First-principles data

[HSEsol] MgZnInAl2 (I4mm, No. 107): N(E) within ~0.2 eV of EF = 0.223 states/eV per atom
[HSE06] Sn2Si4GeC (Pm, No. 6), at p = 3 GPa: N(E) within ~0.2 eV of EF = 0.036 states/eV per atom
[rev-vdW-DF2] C2GeSi (R3m, No. 160): N(E) within ~0.2 eV of EF = 0.240 states/eV per atom
[TM] ZnAsP (R3m): N(E) within ~0.2 eV of EF = 0.310 states/eV per atom, mean magnitude of the group velocity on the Fermi surface = 9.856 10⁵ m/s
[PBEsol] Ti3Pd2PtGe2Si (Amm2, No. 38), [001] axis strained by +3%, remaining dimensions unchanged: N(E) within ~0.2 eV of EF = 0.543 states/eV per atom, E(ε) − E(0) = 11.16 meV/atom, uniaxial tensile stress (negative in compression) = 7.787 GPa
[MS2] ThCr2Si2-type BaRh2As2: N(E) within ~0.2 eV of EF = 0.583 states/eV per atom
[BLYP] Ta2GaC MAX phase (P6_3/mmc, No. 194): N(E) within ~0.2 eV of EF = 0.443 states/eV per atom
[HSE06] TiCu3Al (Cmcm, No. 63): N(E) within ~0.2 eV of EF = 0.325 states/eV per atom
[r2SCAN] Ta (Fm-3m): N(E) within ~0.2 eV of EF = 1.107 states/eV per atom, mean magnitude of the group velocity on the Fermi surface = 5.853 10⁵ m/s
[rMS-RPBEl] TiNiCo2 (P4/mmm, No. 123), at p = 5 GPa: N(E) within ~0.2 eV of EF = 0.571 states/eV per atom, mean magnitude of the group velocity on the Fermi surface = 3.008 10⁵ m/s, spin polarization near EF = -81.20 %, largest atomic spin magnetic moment = 1.175 Bohr magnetons
[OFR2] manganese(II) nitride (I4/mmm, No. 139), biaxially strained by +1% in the (001) plane (remark: not the ground state): N(E) within ~0.2 eV of EF = 0.688 states/eV per atom, spin polarization near EF = -37.41 %, largest atomic spin magnetic moment = 2.838 Bohr magnetons [lab value: unstrained Mn3N2 (I4/mmm): ordered moment 3.4 μB (for Mn, 11 K, neutron powder diffraction)]
[mTASK] γ''-NbNi3 (I4/mmm, No. 139), uniaxial strain ∥ [001]: -2%: N(E) within ~0.2 eV of EF = 0.380 states/eV per atom, mean magnitude of the group velocity on the Fermi surface = 4.463 10⁵ m/s
[vdW-DF-cx] Co3Ni2 (P4/mmm, No. 123): N(E) within ~0.2 eV of EF = 1.155 states/eV per atom, spin polarization near EF = -72.96 %, largest atomic spin magnetic moment = 1.667 Bohr magnetons
[r2SCAN] Na2ScTiO4 (P2/m), +1.6% biaxial strain in the (001) plane: N(E) within ~0.2 eV of EF = 0.243 states/eV per atom, spin polarization near EF = 99.85 %, largest atomic spin magnetic moment = 0.830 Bohr magnetons, average in-plane stress (tensile positive) = 4.506 GPa
[AM05] Cd6Cu (R-3, No. 148), with the lattice vectors of Ag6Cu: N(E) within ~0.2 eV of EF = 0.296 states/eV per atom
[PBEsol] Co5Cu3 (R-3m): N(E) within ~0.2 eV of EF = 1.092 states/eV per atom, spin polarization near EF = -72.80 %, largest atomic spin magnetic moment = 1.590 Bohr magnetons, magnetocrystalline anisotropy energy E_MCA (positive favors an easy axis) = -0.074 meV/atom, MAE density (easy axis if positive) = -1.111 MJ/m³, local orbital moment on the most magnetic species = 0.070 Bohr magnetons
[HSE06] TaCo2Cu (Fm-3m): N(E) within ~0.2 eV of EF = 0.144 states/eV per atom
[r2SCAN] bcc iron, biaxially strained by +2% in the (110) plane: N(E) within ~0.2 eV of EF = 0.659 states/eV per atom, mean magnitude of the group velocity on the Fermi surface = 4.970 10⁵ m/s, spin polarization near EF = -66.53 %, largest atomic spin magnetic moment = 2.834 Bohr magnetons [lab value: unstrained Fe (α, Im-3m): ordered moment 2.175 μB (for Fe, 300 K, spin moment)]
[r2SCAN] Mn4Pt5 (I4/mmm, No. 139): N(E) within ~0.2 eV of EF = 0.373 states/eV per atom, spin polarization near EF = 0.76 %, largest atomic spin magnetic moment = 4.066 Bohr magnetons
[PBEsol+SOC] Ti3Co4 (I4/mmm, No. 139): N(E) within ~0.2 eV of EF = 1.250 states/eV per atom, largest atomic spin magnetic moment = 1.395 Bohr magnetons, maximum absolute local orbital moment = 0.068 Bohr magnetons
[N12-SX] Mg4CuGa (I422, No. 97): N(E) within ~0.2 eV of EF = 0.324 states/eV per atom
[LDA (VWN)] Fe3GaN (Cmcm, No. 63), biaxially strained by +1.5% in the (001) plane: N(E) within ~0.2 eV of EF = 0.921 states/eV per atom, spin polarization near EF = -53.77 %, largest atomic spin magnetic moment = 1.737 Bohr magnetons
[rMS-RPBEl] Sr2PtHg (R3m, No. 160): N(E) within ~0.2 eV of EF = 0.582 states/eV per atom
[PBEsol] Co7Al (Fm-3m, No. 225), +2.25% (001) biaxial strain, out-of-plane dimension fixed: N(E) within ~0.2 eV of EF = 1.365 states/eV per atom, spin polarization near EF = -68.23 %, largest atomic spin magnetic moment = 1.569 Bohr magnetons, magnetocrystalline anisotropy energy E_MCA (positive favors an easy axis) = 0.003 meV/atom, MAE density (easy axis if positive) = 0.039 MJ/m³, local orbital moment on the most magnetic species = 0.075 Bohr magnetons
[SOGGA11] Ir5CoAl4 (P4/mmm, No. 123), biaxially strained by +1% in the (001) plane: N(E) within ~0.2 eV of EF = 0.539 states/eV per atom, spin polarization near EF = -59.06 %, largest atomic spin magnetic moment = 2.062 Bohr magnetons, E(ε) − E(0) = 2.662 meV/atom, average in-plane stress (tensile positive) = 2.892 GPa
[r2SCAN-L] Sb4SeTe5 (Imm2), at 1.5 GPa: N(E) within ~0.2 eV of EF = 0.625 states/eV per atom
[r2SCAN] Ba2Au3In4Ga (P-4m2): N(E) within ~0.2 eV of EF = 0.514 states/eV per atom
[r2SCAN] LaRu2Si (Cmcm, No. 63), at p = 4 GPa: N(E) within ~0.2 eV of EF = 0.552 states/eV per atom
[PBEsol] TaVNi8 (Pmmm, No. 47): N(E) within ~0.2 eV of EF = 1.449 states/eV per atom
[PBEsol] Ba2Cu2PAs (P-6m2, No. 187): N(E) within ~0.2 eV of EF = 0.161 states/eV per atom
[GFN1-xTB (tight binding)] NbPt2S4Se2 (C2/m, No. 12), at p = 3 GPa: N(E) within ~0.2 eV of EF = 0.739 states/eV per atom
[MS1] BaMoSe3 (P6_3/mmc, No. 194), at p = 3 GPa: N(E) within ~0.2 eV of EF = 0.388 states/eV per atom, spin polarization near EF = 64.66 %, largest atomic spin magnetic moment = 1.300 Bohr magnetons